Calculated properties

compound; space group; system; method; remark; cell volume per atom [Å3/atom]; experimental value
Cu2CdGeSSe3; Cm; at 4 GPa; DFT-PBEsol; -; 20.7; -
GaB3P3Sb; Cm; -; DFT-r2SCAN; -; 15.2; -
ScTiFe4; F-43m; -; SevenNet-0 (machine-learned potential); -; 13.5; -
AuRhCu2; P4/mmm; -; DFT-PBEsol; -; 13.3; -
Y3LuZn2In2; I4mm; -; DFT-PBEsol; -; 23.2; -
InSe; C2/m; under uniaxial strain of -3% in the [001] direction; rVV10; doubtful: it relaxed to a cell whose proportions differ from the given one's by over 8%; 27.5; -
ScSnSbTe4; R3m; +1% uniaxial strain along [0001]; optB88-vdW; -; 33.1; -
BaPdSi3; Fmm2; -; PET-OMat-S (machine-learned potential); -; 20.2; -
MgPd2Sn; Fm-3m; -; LAK; -; 17.7; -
Ba2ZrPbO6; Fm-3m; -; PET-MAD-S 1.6 (machine-learned potential); -; 15.3; -
TlCdRhCl6; P312; -1% biaxial strain in the (10-10) plane; optB88-vdW; -; 28.2; -
Mo3Ru; P4/mmm; -; DFT-PBEsol; -; 14.9; -
EuGe2-type BaSi2; -; under uniaxial strain of -2.4% in the [0001] direction; DFT-r2SCAN; -; 25.1; unstrained BaSi2 (P-3m1): volume = 25.20 Å³/atom (diffraction)
Ta2Ir; I4/mmm; -; DFT-PBEsol; -; 16.5; -
SrSnF6; Fm-3m; -; DFT-r2SCAN; -; 21.1; -
LuSb2O4Cl; P4/mmm; -; SCAN+rVV10; -; 15.1; -
CaCd2Zn2Te5; R3m; under uniaxial strain of +0.75% in the [0001] direction; DFT-HSE06; -; 34.4; -
MgWS4; P2/c; (100) biaxial strain, ε = -4.5%; DFT-HSE06; -; 19.5; -
MgAg2Al2; C2/m; (001) biaxial strain, ε = +2.4%; DFT-PBEsol; -; 17.5; -
HfTi4S10; C2/m; (001) biaxial strain, ε = -0.8%; r2SCAN+rVV10; -; 19.8; -
As2SiO5; Cmc2_1; -; DFT-HSE06; doubtful: this method may have relaxed the cell to another structure than the given one; 15.0; -
Li2TaBiO6; R3; +0.5% biaxial strain in the (0001) plane; MACE-MPA-0 (machine-learned potential); -; 11.7; -
As2O2Se; I4/mmm; -; DFT-r2SCAN; -; 14.2; -
BaAu2; P6/mmm; -; PET-OMAD-S (machine-learned potential); -; 27.2; volume = 27.44 Å³/atom (diffraction)